Calculated properties

Y6MoO12 (R-3), +4.5% shear strain between [11-20] and [1-100]
functional: r2SCAN
static permittivity: 29.6

Zr2MnB4 (Immm)
functional: WC
remark: doubtful: it includes the strain energy of another functional's geometry
energy of mixing from Zr3B4 and Mn3B4 in the Immm structure: 234.2 meV/atom

orthorhombic tantalum zirconium tungsten silicide (TaZrWSi₆) (Fmm2)
functional: PBEsol
elastic Debye temperature: 564.6 K

trigonal S3 Se2 Te1 Zr3 (P3m1), -2.4% biaxial strain parallel to (0001), zero out-of-plane strain
functional: r2SCAN+D3(BJ)
lowest optical phonon at the zone centre (negative if imaginary): 24.32 cm⁻¹

orthorhombic vanadium molybdenum nitride (VMoN₂) (Pnnm)
functional: PBEsol
density of states within about 0.2 eV of the Fermi level: 0.476 states/eV per atom
shear modulus (Hill average): 233.0 GPa
Young's modulus (Hill average): 576.9 GPa
Poisson's ratio (Hill average): 0.238
longitudinal speed of sound in a polycrystal: 9.235 km/s
transverse speed of sound in a polycrystal: 5.415 km/s

monoclinic H3 Nb1 Se6 Ta2 (Cm)
functional: HSE06+D3
highest zone-centre vibration of the computed cell: 1356 cm⁻¹
energy of mixing from TaSe2H and NbSe2H in the R3m structure: -0.967 meV/atom

tetragonal Ge1 Si3 (I4̄2d)
functional: MACE-MPA-0 (machine-learned potential)
remark: without LO-TO splitting
top optical phonon: 400 cm⁻¹
observed: Si0.75Ge0.25 (diamond-type random alloy, Fd-3m): highest zone-centre phonon = 502 cm⁻¹ (film, 300 K, Raman scattering)

tetragonal sodium mercury tin selenide (Na₂HgSnSe₄) (I4̄)
functional: SevenNet-0 (machine-learned potential)
volume: 32.0 Å³ per atom

TlFeB2O6 (R-3)
functional: r2SCAN
remark: not the ground state; without LO-TO splitting
top optical phonon: 1214 cm⁻¹

monoclinic yttrium silver sulfide (YAgS₂) (P2/m)
functional: r2SCAN
calculated band gap: 2.35 eV

trigonal copper oxide (Cu₃O) (P3̄1m)
functional: HSE06
energy of formation: -0.19 eV per atom

Lu3ScTi2Co6 (Cm)
functional: PBEsol
volume: 14.9 Å³ per atom